Formula & Space group & System & Functional & Remark & Result & lab value \\
\hline
MnCo$_3$ & Pmmm & - & LDA & doubtful: it includes the strain energy of another functional's geometry & enthalpy of formation 0.03 eV per atom & - \\
K3SbCl6 & Fm-3m & - & r2SCAN & - & enthalpy of formation -1.68 eV per atom & - \\
SnWTe$_4$ & P$\bar{6}$m2 & - & r2SCAN+rVV10 & doubtful: the k-mesh, or the interpolation on it, may be too coarse & D(E) averaged from about 0.2 eV below to about 0.2 eV above E$_F$ 0.348 states/eV per atom & - \\
GaAlO$_3$ & Pm$\bar{3}$m & - & LDA & - & computed bandgap 0.00 eV & GaAlO3 (alloy, R-3c): band gap 6.45 eV (film, XPS energy-loss onset) \\
AlB2-type YB$_2$ & P6/mmm & - & PW91 & - & D(E) averaged from about 0.2 eV below to about 0.2 eV above E$_F$ 0.321 states/eV per atom; ⟨v$_F$⟩ 6.042 10⁵ m/s & - \\
SiGe & P-6m2 & +1.6% uniaxial strain along [11-20] & HSEsol & - & computed bandgap 0.39 eV & Si0.5Ge0.5 (alloy, amorphous): optical gap 1.43 eV (film, hydrogenated a-Si,Ge:H, about 50 at.% Ge, magnetron sputtered, Tauc plot) \\
wurtzite SnC & P6$_3$mc & - & PW91 & - & harmonic average of the effective mass of holes over crystal directions 0.208 mₑ & - \\
ordered Si$_{0.5}$Ge$_{0.375}$Sn$_{0.125}$ & Pm & +2% biaxial strain parallel to (001) & PBEsol & - & V/N 23.2 A^3/atom & - \\
Ni$_3$Pb$_2$S$_2$ & R$\bar{3}$m & +1.5% biaxial strain parallel to (0001) & WC & - & computed bandgap 0.00 eV & - \\
MoReS6 & P4/m & at 6 GPa & PBEsol & - & a-axis lattice constant 5.867 angstrom; c-axis lattice parameter 4.500 angstrom; density 5.087 g/cm^3; average nearest-neighbor distance ⟨d$_{NN}$⟩ 2.161 angstrom; shortest bond length from Mo to its first coordination sphere 2.250 angstrom; longest center-to-vertex distance in the Mo coordination polyhedron 2.317 angstrom & - \\
AlSb & F$\bar{4}$3m & - & PBEsol & - & Poisson's ratio (Voigt–Reuss–Hill average) 0.273; empirically predicted hardness H$_V$ 4.387 GPa; polycrystalline longitudinal sound velocity 4.682 km s⁻¹; transverse sound velocity v$_t$ of the polycrystalline aggregate 2.617 km s⁻¹; Debye temperature derived from elastic moduli 281.9 K & Poisson's ratio 0.268 (isotropic average of measured elastic constants), microindentation hardness 400 kgf/mm² (zinc blende, 20 g load, PMT-3 microhardness tester), longitudinal speed of sound 4.91 km/s, transverse speed of sound 2.84 km/s, Debye temperature 292 K (zincblende, 300 K) \\
cubic BaTiO$_3$ & - & at a pressure of 4 GPa & PBEsol & - & bulk elastic modulus 198 GPa & BaTiO3 (cubic perovskite, Pm-3m) at ambient pressure: bulk modulus 200 GPa \\